formula, space group, case, method, remark, result, expt.
Pb2TiSnO6, R3m, -, GGA-PBE, doubtful, CBM effective mass 0.42 m_0, -
Mo4S3Se5, P3m1, -1.6% biaxial strain in the (0001) plane, MACE-MPA-0+D3(BJ) (machine-learned potential), -, energy relative to the unstrained structure 8.516 meV atom⁻¹; average in-plane stress (tensile positive) -4.552 GPa, -
monoclinic CdHgIn2Al2O8, Pm, -2.4% biaxial strain in the (001) plane, HSE06@PBE, -, "calculated direct gap Eg,dir 1.811 eV", -
orthorhombic PbCd2SSe2, Imm2, -, GLLB-SC, -, calculated bandgap energy 2.74 eV, -
WReSe4, P-6m2, at 2 GPa, PBE+D3(BJ), -, lattice parameter a 3.234 Å; lattice parameter c 12.51 Å; density 10.06 g/cm³; ⟨dNN⟩ 2.525 Å; average distance from the W site to its 6 nearest neighbors 2.527 Å, -
orthorhombic HgSiN2, Pna21, at 2.5 GPa, GGA-PBE, -, V/N 12.3 Å^3/atom, -
xenotime YPO4, I41/amd, -, HSE06@PBE, -, "calculated direct gap Eg,dir 8.085 eV", "optical gap 8.55 eV (powder, 7 K, exciton peak in VUV luminescence excitation spectrum)"
MgCd2ZnO4, Pm, -, GGA-PBE, -, E_f -1.49 eV/atom, -
orthorhombic Sc4AlN5, Immm, +3% biaxial strain in the (001) plane, r²SCAN, -, lattice parameter a 3.207 Å; lattice parameter b 4.593 Å; lattice parameter c 15.39 Å; density 4.055 g/cm³; ⟨dNN⟩ 2.200 Å; minimum first-shell coordination distance d_min of Al 2.145 Å, -
β-tin(II) selenide, -, +1.5% biaxial strain in the (010) plane, rev-vdW-DF2, -, CBM effective mass 0.09 m_0, -
tetragonal NaPb3, P4/mmm, -, MACE-MPA-0 (machine-learned potential), doubtful, isotropic Poisson ratio (VRH) 0.338; vL (polycrystal) 2.351 km s⁻¹; S-wave velocity of the polycrystalline material 1.163 km s⁻¹; elastic Debye temperature θD 125.3 K, -
BiSbSeTe2, -, sheet, HSE06@PBE, -, "calculated direct gap Eg,dir 1.424 eV", -